Simulation summary

Q: What does mBEEF give for SnZr<sub>2</sub>N (R-3m)?
A: The V/N is 17.2 Å³ per atom.

Q: What does PET-OMat-S (machine-learned potential) give for TaTiHf3NbSi4 (Pm)?
A: The V/N is 16.9 Å³ per atom.

Q: What does PET-OMAD-S (machine-learned potential) give for cassiterite (SnO<sub>2</sub>) (uniaxial strain ∥ [001]: +2.4%)?
A: The V/N is 12.3 Å³ per atom.
In the lab, unstrained SnO2 (P42/mnm) shows a volume of 11.92 Å³/atom (diffraction).

Q: What does optB88-vdW give for TiAg<sub>2</sub>BaF<sub>8</sub> (P2/m) (2 GPa)?
A: The V/N is 15.3 Å³ per atom.

Task: estimate the SevenNet-l3i5 (machine-learned potential) result for HfTaGa (P4/nmm).
Answer: V/N 18.7 Å³ per atom

Q: What does r2SCAN give for Ag<sub>3</sub>As<sub>11</sub> (Cm) ((001) biaxial strain, ε = -1%)?
A: The V/N is 24.7 Å³ per atom.

Q: What does LDA give for AlInPdBa (R3m)?
A: The V/N is 25.4 Å³ per atom.

Q: What does r²SCAN+SOC give for NbHf<sub>3</sub>CN<sub>3</sub> (Pmmm)?
A: The V/N is 11.6 Å³ per atom.